Calculated properties

Formula & Space group & Case & Functional & Remark & Result & experiment \\
\hline
FeRu3 & #139 & - & r2SCAN & not the ground state & elastic constant C12 184.2 GPa; elastic constant C13 233.1 GPa; elastic constant C33 357.9 GPa; elastic constant C44 181.1 GPa; largest spin moment on one atom 2.832 μB; Poisson's ratio (Hill average) 0.298 & - \\
Pt2NiGa & #123 & - & r2SCAN & - & elastic constant C12 175.2 GPa; elastic constant C13 178.6 GPa; elastic constant C33 297.3 GPa; elastic constant C44 99.37 GPa; largest spin moment on one atom 0.692 μB; Poisson's ratio (Hill average) 0.319 & - \\
CoIn & #221 & - & LDA & - & elastic constant C12 147.0 GPa; elastic constant C44 96.51 GPa; largest spin moment on one atom 0.335 μB; Poisson's ratio (Hill average) 0.345; longitudinal speed of sound in a polycrystal 4.859 km/s; transverse speed of sound in a polycrystal 2.365 km/s & - \\
LiMgCoPb & #216 & at the lattice parameters of LiMgPtPb & PBEsol & - & elastic constant C12 24.64 GPa; elastic constant C44 41.78 GPa; largest spin moment on one atom 0.668 μB; Poisson's ratio (Hill average) 0.180; longitudinal speed of sound in a polycrystal 3.298 km/s; transverse speed of sound in a polycrystal 2.060 km/s & - \\
Mn3Si & #221 & at the lattice parameters of Mn3Ge & PBEsol & - & elastic constant C12 175.8 GPa; elastic constant C44 136.3 GPa; largest spin moment on one atom 1.659 μB; Poisson's ratio (Hill average) 0.347; longitudinal speed of sound in a polycrystal 6.303 km/s; transverse speed of sound in a polycrystal 3.054 km/s & unstrained Mn3Si (Fm-3m): ordered moment 1.72 μB (single crystal, for Mn, single-crystal neutron diffraction) \\
ReNiSn & #216 & at the lattice parameters of MnNiSn & PBEsol & - & elastic constant C12 161.1 GPa; elastic constant C44 52.38 GPa; largest spin moment on one atom 1.558 μB; Poisson's ratio (Hill average) 0.373; longitudinal speed of sound in a polycrystal 4.718 km/s; transverse speed of sound in a polycrystal 2.122 km/s & - \\
MoMnIrGe & #216 & - & LDA & - & elastic constant C12 214.8 GPa; elastic constant C44 118.9 GPa; largest spin moment on one atom 2.525 μB; magnetocrystalline anisotropy (positive for an easy axis) 0.000 meV/atom; magnetocrystalline anisotropy per volume (positive for an easy axis) 0.000 MJ/m³; orbital moment of the most magnetic element 0.068 μB & - \\
NbMnNi2 & I4/mmm & - & r2SCAN & - & elastic constant C12 144.7 GPa; elastic constant C13 141.4 GPa; elastic constant C33 309.4 GPa; elastic constant C44 112.1 GPa; largest spin moment on one atom 3.046 μB; Poisson's ratio (Hill average) 0.311 & - \\
FeCu2Ga & #123 & - & LDA & - & elastic constant C12 167.7 GPa; elastic constant C13 151.2 GPa; elastic constant C33 270.4 GPa; elastic constant C44 108.8 GPa; largest spin moment on one atom 1.525 μB; orbital moment of the most magnetic element 0.034 μB & - \\
CaNi2GeSi & #129 & at the lattice parameters of CaPt2GeSi & PBEsol & doubtful & elastic constant C12 11.76 GPa & - \\
Fe3As & #221 & - & r2SCAN & - & elastic constant C12 129.5 GPa; elastic constant C44 91.77 GPa; largest spin moment on one atom 2.910 μB; Poisson's ratio (Hill average) 0.313; longitudinal speed of sound in a polycrystal 5.591 km/s; transverse speed of sound in a polycrystal 2.914 km/s & - \\
MnPd2Ni & #123 & - & PBEsol & not the ground state & elastic constant C12 89.66 GPa; elastic constant C13 163.9 GPa; elastic constant C33 210.3 GPa; elastic constant C44 99.34 GPa; largest spin moment on one atom 3.736 μB; orbital moment of the most magnetic element 0.013 μB & - \\